Simulation summary

CdRhIrTi [F-43m, no. 216] | HSE06 | V/N: 15.2 A^3/atom
CSn4 [I41/amd] | LDA (remark: doubtful: it includes the strain energy of another functional's geometry) | heat of formation: 0.66 eV/atom
Pt<sub>3</sub>LaGe [P4mm, no. 99] | HISS | electronic density of states near the Fermi level (within about 0.2 eV): 0.488 states/eV per atom | Voigt–Reuss–Hill shear modulus: 61.23 GPa | Young's modulus E in the Hill approximation: 161.2 GPa | elastic stiffness coefficient c<sub>11</sub>: 215.2 GPa | elastic stiffness coefficient c<sub>12</sub>: 94.35 GPa | elastic stiffness coefficient c<sub>13</sub>: 117.0 GPa
Al<sub>2</sub>NiRu<sub>2</sub> [I4mm, no. 107] | RPA@r2SCAN | heat of formation: -0.41 eV/atom
RhMn<sub>3</sub>Ti<sub>4</sub> [P4/mmm, no. 123], under uniaxial strain of -1.5% in the [110] direction | r²SCAN (remark: doubtful: the average over energy may be far from the value at the Fermi level itself, and can even change the other way) | electronic density of states near the Fermi level (within about 0.2 eV): 0.807 states/eV per atom
CoCuAs [F-43m] | PET-OMat-S (machine-learned potential) | Voigt–Reuss–Hill shear modulus: 30.10 GPa | Young's modulus E in the Hill approximation: 83.22 GPa | elastic stiffness coefficient c<sub>11</sub>: 139.0 GPa | elastic stiffness coefficient c<sub>12</sub>: 107.6 GPa | elastic stiffness coefficient c<sub>44</sub>: 46.41 GPa | ν (Hill average): 0.383
ScTi2N3 [P-3m1] | PET-OMAD-S (machine-learned potential) | heat of formation: -2.03 eV/atom
Cd<sub>2</sub>GeS<sub>4</sub> [I-42m, no. 121] | PBEsol | heat of formation: -0.52 eV/atom
Co4LiGaGe2 [P4/mmm] | HSE06 | calculated E<sub>g</sub>: 0.00 eV
K<sub>3</sub>SiF<sub>7</sub> [P4/mbm, no. 127] | SevenNet-l3i5 (machine-learned potential) | heat of formation: -3.11 eV/atom
Al<sub>3</sub>Co [P6<sub>3</sub>/mmc, no. 194] | PET-OMat-S (machine-learned potential) | V/N: 14.1 A^3/atom
Ge2Pb9C5 [R3m] | PBEsol | heat of formation: 1.01 eV/atom
Pt<sub>4</sub>Ce<sub>3</sub>Ge<sub>2</sub>Si<sub>2</sub> [Immm, no. 71] | PBEsol | heat of formation: -1.04 eV/atom
MgZn<sub>3</sub>O [Pm-3m, no. 221] | r²SCAN | electronic density of states near the Fermi level (within about 0.2 eV): 0.300 states/eV per atom | elastic stiffness coefficient c<sub>11</sub>: 70.91 GPa | elastic stiffness coefficient c<sub>12</sub>: 85.54 GPa | elastic stiffness coefficient c<sub>44</sub>: 27.48 GPa
Cs2PbClI3 [Immm] | rSCAN | heat of formation: -1.56 eV/atom
Zr<sub>5</sub>Se<sub>4</sub> [I4/m, no. 87] | HSE06 | V/N: 21.9 A^3/atom
BiCd<sub>2</sub>AcO<sub>6</sub> [R3, no. 146], under biaxial strain of -1.2% in the (0001) plane | HSEsol | calculated direct band gap: 2.340 eV
Ag<sub>3</sub>Pt<sub>4</sub>Mn<sub>2</sub>Fe<sub>3</sub> [P2/m, no. 10] | PBEsol+DMFT | largest lasting magnetic moment of any d shell in the paramagnetic regime: 3.823 μB | largest equal-time local magnetic moment of any d shell: 3.934 μB
Ni<sub>2</sub>PdCo<sub>3</sub> [Amm2, no. 38] | EAM (force field) | V/N: 11.8 A^3/atom
wurtzite ZnS, under biaxial strain of -1.5% in the (11-20) plane | CHGNet 0.3.0 (machine-learned potential) (remark: without LO-TO splitting) | top zone-centre optical mode: 285 cm-1 [experiment: unstrained ZnS (F-43m): highest zone-centre phonon = 276.9 cm⁻¹ (inelastic neutron scattering at room temperature)]
Ni<sub>2</sub>FeB [Pnma, no. 62] | SOGGA | electronic density of states near the Fermi level (within about 0.4 eV): 0.790 states/eV per atom | spin polarization near E<sub>F</sub>: -48.86 % | maximum spin magnetic moment on a single atom: 2.301 μB
SnAu<sub>4</sub>K<sub>4</sub>Ge [C2, no. 5] | MS-PBEl | calculated E<sub>g</sub>: 0.00 eV
V4Ni [Fmmm], at 12 GPa | r²SCAN | compression modulus: 247 GPa
V<sub>2</sub>W<sub>5</sub> [I4/mmm, no. 139] | WC | electronic density of states near the Fermi level (within about 0.2 eV): 0.510 states/eV per atom
Au<sub>2</sub>PdNi<sub>3</sub>Ta<sub>2</sub> [I2<sub>1</sub>2<sub>1</sub>2<sub>1</sub>, no. 24] | r2SCAN+rVV10 (remark: doubtful: it includes the strain energy of another functional's geometry) | total energy with respect to the C222-ordered phase: -25.76 meV per atom
LuYN<sub>2</sub> [P-3m1, no. 164], at 12 gigapascals | PBEsol | V/N: 12.8 A^3/atom
FeSbO<sub>4</sub> [I4<sub>1</sub>md, no. 109] | HSE06 | calculated E<sub>g</sub>: 2.86 eV
ordered Nb<sub>0.8</sub>Ta<sub>0.2</sub>W [P4/mmm, no. 123] | r²SCAN | V/N: 16.8 A^3/atom
AlZn<sub>2</sub>NaSe<sub>4</sub> [Ama2, no. 40] | r²SCAN | CBM effective mass: 0.16 m₀
wurtzite CdTe [P63mc] | WC | compression modulus: 42 GPa [experiment: CdTe (cubic ZnS type, F-43m): bulk modulus = 42 GPa (mean cation polyhedral modulus, equals crystal's by symmetry)]
AuLiCl<sub>2</sub> [R-3m, no. 166] | PBEsol | lowest zone-centre optic mode frequency (negative when imaginary): 90.19 cm-1
Mo<sub>4</sub>Ta<sub>2</sub>C<sub>3</sub> [C2/m, no. 12], ordered C2/m structure with 50% unlike-atom pairs | PET-OMat-S (machine-learned potential) | compression modulus: 253 GPa